DFT results

DFT-r2SCAN gives MnPtBe$_2$ [P4/mmm] a largest atomic magnetic moment of 3.49 Bohr magnetons, a net magnetization of 0.00 T, an unsigned degree of spin polarisation at E$_F$ of 0.0 % and an energy of the lowest non-ferromagnetic order relative to the ferromagnetic state of -75 meV per magnetic atom.

DFT-r2SCAN predicts that Na$_2$OsTaO$_6$ [P2$_1$/c] has a largest atomic magnetic moment of 1.07 Bohr magnetons, a net magnetization of 0.00 T and an energy of the lowest non-ferromagnetic order relative to the ferromagnetic state of -267 meV per magnetic atom.

r²SCAN+rVV10 gives RbMn$_2$Zn$_2$As$_3$ [P$\bar{4}$m2] a largest atomic magnetic moment of 3.98 Bohr magnetons, a net magnetization of 0.00 T and an energy of the lowest non-ferromagnetic order relative to the ferromagnetic state of -242 meV per magnetic atom.

DFT-PBE gives Li$_2$CrAs$_2$ [I$\bar{4}$2d] a largest atomic magnetic moment of 2.15 Bohr magnetons, a net magnetization of 0.23 T, an unsigned degree of spin polarisation at E$_F$ of 100 % and an energy of the lowest non-ferromagnetic order relative to the ferromagnetic state of 93 meV per magnetic atom.

DFT-r2SCAN predicts that Ca4MnTe5 [R-3m] has a largest atomic magnetic moment of 4.55 Bohr magnetons, a net magnetization of 0.00 T and an energy of the lowest non-ferromagnetic order relative to the ferromagnetic state of -19 meV per magnetic atom.

DFT-PBE predicts that Ba2MnSbO6 [I4/mmm] has a largest atomic magnetic moment of 3.15 Bohr magnetons, a net magnetization of 0.34 T, an unsigned degree of spin polarisation at E$_F$ of 100 % and an energy of the lowest non-ferromagnetic order relative to the ferromagnetic state of 12 meV per magnetic atom.

r²SCAN+U+rVV10 predicts that Be$_2$MnO$_3$ [Cc] has a largest atomic magnetic moment of 4.07 Bohr magnetons, a net magnetization of 0.00 T and an energy of the lowest non-ferromagnetic order relative to the ferromagnetic state of -38 meV per magnetic atom.

r²SCAN+U predicts that K$_2$FeO$_4$ [P$\bar{3}$m1] has a largest atomic magnetic moment of 1.42 Bohr magnetons, a net magnetization of 0.00 T and an energy of the lowest non-ferromagnetic order relative to the ferromagnetic state of -1 meV per magnetic atom.

DFT-HSE06 predicts that MnPdF$_6$ [Fm$\bar{3}$m] has a largest atomic magnetic moment of 2.63 Bohr magnetons, a net magnetization of 0.47 T and an energy of the lowest non-ferromagnetic order relative to the ferromagnetic state of 32 meV per magnetic atom.

r²SCAN+U+rVV10 gives ordered W$_{0.5}$Mo$_{0.5}$Cl$_3$ [C2] a largest atomic magnetic moment of 2.12 Bohr magnetons and a net magnetization of 0.00 T.

r²SCAN+U gives NaFeO$_2$ [Fd$\bar{3}$m] a largest atomic magnetic moment of 4.02 Bohr magnetons, a net magnetization of 0.00 T and an energy of the lowest non-ferromagnetic order relative to the ferromagnetic state of -2 meV per magnetic atom. In experiments on NaFeO2 (R-3m), the saturation moment per atom is 1.25 μB (in a saturating field, pulsed-field magnetization to 25 T). In experiments on NaFeO2 (β, Pna21), the ordered moment is 4.2 μB (for Fe, 290 K).

DFT-r2SCAN gives LaMnPdSi2 [I-4m2] a largest atomic magnetic moment of 3.72 Bohr magnetons, a net magnetization of 0.51 T, an unsigned degree of spin polarisation at E$_F$ of 20 % and an energy of the lowest non-ferromagnetic order relative to the ferromagnetic state of 11 meV per magnetic atom.